At the DFT-HSE06 level, tetragonal TlIF₄ [I4/mcm, No. 140] shows a theoretical bandgap of 4.47 eV.

At the GW (G0W0 from r2SCAN) level, perovskite-type RbNbO3 [Amm2] (start: r²SCAN) shows a theoretical bandgap of 3.89 eV.

According to DFT-r2SCAN, SrZrN2 [P4/nmm] has a theoretical bandgap of 1.70 eV.

According to DD-r2SCANH with spin-orbit coupling, orthorhombic Ag₂CdGeO₄ [Pmn2₁, No. 31] has a theoretical bandgap of 1.87 eV.

At the DFT-r2SCAN level, TiTc5 [P-62m] shows a theoretical bandgap of 0.00 eV.

According to DFT-HSE06, In2(TeO3)3 [Pnma] has a theoretical bandgap of 4.33 eV.

According to r2SCAN+rVV10, orthorhombic CuZrTaS₅ [Cmc2₁, No. 36] has a theoretical bandgap of 0.18 eV.

At the DD-r2SCANH with spin-orbit coupling level, hexagonal BaCl₂ [P6̄2m, No. 189] shows a theoretical bandgap of 7.36 eV.

At the DFT-HSE06 level, orthorhombic K₂Li₂SiSe₄ [C222, No. 21] shows a theoretical bandgap of 2.83 eV.

At the DFT-HSE06 level, Ca2ThSb2I2 [R-3m] shows a theoretical bandgap of 0.90 eV.

At the DFT-r2SCAN level, hexagonal Cu₃Al [P6₃/mmc, No. 194] shows a theoretical bandgap of 0.00 eV.

At the DFT-HSE06 level, β-BeO shows a theoretical bandgap of 9.14 eV. Experiment gives BeO (wurtzite, P63mc) a band gap of 10.59 eV.

According to DFT-r2SCAN, triclinic S₃O₈ [P1, No. 1] has a theoretical bandgap of 5.16 eV.

At the DFT-HSE06 level, monoclinic Tl₂FeGaS₄ [C2, No. 5] shows a theoretical bandgap of 1.60 eV.

At the GW (G0W0 from r2SCAN) level, CuPt-ordered GaAs₀.₅P₀.₅ (start: r²SCAN) shows a theoretical bandgap of 2.04 eV. Experiment gives GaAs0.5P0.5 (alloy, F-43m) a band gap of 2.0 eV (300 K).

According to HSE06+D3, YMgCI [P-3m1] has a theoretical bandgap of 2.14 eV.

At the DFT-HSE06 level, KAgO [I4/mmm] shows a theoretical bandgap of 2.94 eV.

At the DFT-HSE06 level, tetragonal Tl₄SnS₃ [I4/mcm, No. 140] shows a theoretical bandgap of 0.00 eV.

According to r2SCAN+rVV10, cubic RbMgCl₃ has a theoretical bandgap of 5.24 eV.

At the DD-r2SCANH with spin-orbit coupling level, sulvanite-type Cu₃TaTe₄ shows a theoretical bandgap of 1.70 eV.

According to r2SCAN+D4, orthorhombic AuAsTe [Pca2₁, No. 29] has a theoretical bandgap of 0.61 eV.

At the DFT-r2SCAN level, orthorhombic KTaSiO₅ [Imm2, No. 44] (no spin) shows a theoretical bandgap of 3.39 eV.

At the DFT-HSE06 level, orthorhombic Na₂GeAs₂ [Ibam, No. 72] shows a theoretical bandgap of 1.03 eV.

At the DFT-r2SCAN level, TiAl4C4 [R-3m] shows a theoretical bandgap of 0.00 eV.